Task: estimate the LDA result for beta-iron monoboride (Pnma) (+2.4% biaxial strain parallel to (001)).
Answer: average DOS within approximately ±0.2 eV of the Fermi level 0.845 states/eV per atom, DOS spin polarization near E_F -76.54 % and highest spin magnetic moment among all atomic sites 1.168 μ_B
In the lab, unstrained FeB (Pnma) shows an ordered moment of 1.1 μB (for Fe, 4 K, magnetisation).

Q: What does LAK give for Ag4PdNiSn2 (Pm) (+3% biaxial strain in the (001) plane)?
A: The average DOS within approximately ±0.2 eV of the Fermi level is 0.444 states/eV per atom, the E(ε) − E(0) is 5.758 meV/atom and the average in-plane stress (σ_xx + σ_yy)/2 (tensile > 0) is 1.961 GPa.

Task: estimate the PBE result for V6AlSb (Pm-3) (+1.5% biaxial strain parallel to (111)).
Answer: average DOS within approximately ±0.2 eV of the Fermi level 1.462 states/eV per atom, E(ε) − E(0) 1.670 meV/atom and average in-plane stress (σ_xx + σ_yy)/2 (tensile > 0) 1.958 GPa

Task: estimate the MACE-MPA-0 (machine-learned potential) result for RuPdNi2Ge4 (Pm).
Answer: incompressibility 127 GPa

Q: What does LDA give for AgNiPCl (R3m)?
A: The enthalpy of formation is -0.28 eV atom⁻¹.

Task: estimate the PBE result for Ba2SnTiO6 (P4/mmm) (+1.6% (001) biaxial strain, out-of-plane dimension fixed).
Answer: E(ε) − E(0) 7.066 meV/atom and average in-plane stress (σ_xx + σ_yy)/2 (tensile > 0) 5.151 GPa

Q: What does SevenNet-0+D3(BJ) (machine-learned potential) give for rhombohedral indium(II) selenide (under uniaxial strain of -3% in the [0001] direction)?
A: The lowest Γ-point phonon frequency excluding acoustic modes (imaginary reported as negative) is 15.69 cm^-1.

Task: estimate the PBEsol result for ZrGe2N4 (R3m) (under uniaxial strain of -1.5% in the [0001] direction).
Answer: V/N 11.2 Å^3/atom

Q: What does PBEsol give for Fe5Co6Pt2Cu (P4mm)?
A: The average DOS within approximately ±0.4 eV of the Fermi level is 0.786 states/eV per atom, the DOS spin polarization near E_F is -55.93 % and the highest spin magnetic moment among all atomic sites is 2.721 μ_B.

Task: estimate the MACE-MPA-0 (machine-learned potential) result for KAl2TaO6 (P4mm).
Answer: lowest Γ-point phonon frequency excluding acoustic modes (imaginary reported as negative) -62.86 cm^-1

Q: What does WC give for Sn3Ge2Pb (P3m1)?
A: The average DOS within approximately ±0.2 eV of the Fermi level is 0.209 states/eV per atom.

Q: What does PET-OMAD-S (machine-learned potential) give for 2H-SiGe (remark: without LO-TO splitting)?
A: The highest phonon wavenumber at q = 0 (without LO–TO splitting) is 400 cm^-1.
When Si0.5Ge0.5 (diamond-type random alloy, Fd-3m) is measured, the highest zone-centre phonon is 490 cm⁻¹ (film, 300 K, Raman scattering).

Task: estimate the PBE result for an ultrathin sheet of TiSSe (using the SnSSe cell parameters).
Answer: electron affinity χ 5.59 eV

Q: What does PBEsol give for dilead trioxide (Cmcm) (under uniaxial strain of +2% in the [100] direction)?
A: The electron effective mass is 0.50 mₑ.

Task: estimate the PBE result for Pt2In3Ga (P-4m2) (under uniaxial strain of -1% in the [100] direction).
Answer: V/N 21.4 Å^3/atom

Task: estimate the PW91 result for wurtzite zinc(II) oxide (P63mc) (under uniaxial strain of -2% in the [1-100] direction).
Answer: hole conductivity effective mass (directional harmonic mean) 0.475 mₑ, E(ε) − E(0) 1.592 meV/atom and uniaxial stress σ (positive in tension) -2.149 GPa
Experiment gives unstrained ZnO (wurtzite, P63mc) a hole mass of 0.59 m_e (single value).

Task: estimate the GW (G₀W₀@PBEsol) result for 2H ε-gallium(II) selenide.
Answer: calculated smallest direct gap 1.590 eV
In experiments on it, the smallest direct gap is 2.03 eV (ε, single crystal, 300 K, from excitonic lineshape fit to absorption edge, E perpendicular to c, optical absorption).

Task: estimate the vdW-DF-cx result for boron monophosphide (P63/mmc) (under uniaxial strain of -0.5% in the [1-100] direction).
Answer: E(ε) − E(0) 0.450 meV/atom and uniaxial stress σ (positive in tension) -1.856 GPa

Q: What does PBEsol give for gallium(III) antimonide (Pa-3)?
A: The average DOS within approximately ±0.4 eV of the Fermi level is 0.178 states/eV per atom and the total-energy difference E − E_P4/mmm is -152.6 meV/atom.

Q: What does PBE+U give for V2Fe7Pb4O17 (P1)?
A: The a is 6.186 Å, the lattice parameter b is 6.260 Å and the cell parameter along the c axis is 12.04 Å.

Q: What does LDA give for Ga2PAs (P3m1)?
A: The hole conductivity effective mass (directional harmonic mean) is 0.159 mₑ.

Q: What does revTPSS give for Na6CSe (P-6m2) (using the Na6CTe cell parameters)?
A: The average DOS within approximately ±0.2 eV of the Fermi level is 0.233 states/eV per atom.

Task: estimate the PBE result for CdMnAsCl (R3m) (-2% biaxial strain in the (10-10) plane) (remark: not the ground state).
Answer: V/N 27.3 Å^3/atom

Q: What does PBE+U give for Cr4Sn2O9F2 (C2/m)?
A: The highest spin magnetic moment among all atomic sites is 2.750 μ_B.